| Crystal | Space group | Case | Method | Volume per atom [A^3/atom] | experiment |
|---|---|---|---|---|---|
| rhombohedral Mg4Zn3O7 | No. 160 | at 4 GPa | CHGNet 0.3.0 (machine-learned potential) | 10 | - |
| orthorhombic K2CrO4 (dipotassium chromate) | No. 63 | - | r2SCAN meta-GGA | 18 | K2CrO4 (Pnma): volume = 16.84 Å³/atom (diffraction) |
| rhombohedral YInNi2O6 | No. 146 | - | DFT (PBEsol) | 10 | - |
| trigonal Pb2Mo3C3Sn2 | No. 156 | - | rev-vdW-DF2 | 19 | - |
| InGa4P5 | I-4m2 | - | GFN1-xTB (tight binding) | 23 | - |
| trigonal NiCuAl3 | No. 156 | - | DFT (PBE) | 14 | - |
| GaPO4 | I-4 | - | DFT (PBEsol) | 15 | GaPO4 (P3121): volume = 12.60 Å³/atom (173 K, diffraction) |
| Au6BSi2 | P-62m | - | DFT (PBE) | 17 | - |
| orthorhombic Al2TeS | No. 69 | at 2 GPa | DFT (PBEsol) | 22 | - |
| monoclinic PdNi3GeSi3 | No. 6 | - | SCAN | 13 | - |
| Mg5S4Se | Cm | - | WC | 24 | - |
| monoclinic Ga2Al2N3As | No. 8 | -0.75% uniaxial strain along [001] | DFT (PBE) | 14 | - |
| orthorhombic CdZnSeS | No. 25 | -3% biaxial strain in the (001) plane | LDA+U | 22 | - |
| LaBiGa2O6 | P4/mmm | - | SevenNet-0 (machine-learned potential) | 12 | - |
| ζ-Fe2N-type tungsten hemicarbide | - | -0.8% biaxial strain in the (001) plane | DFT (PBE) | 13 | - |
| rhombohedral In2Ga2P3As | No. 160 | -3% uniaxial strain along [0001] | r2SCAN meta-GGA | 23 | - |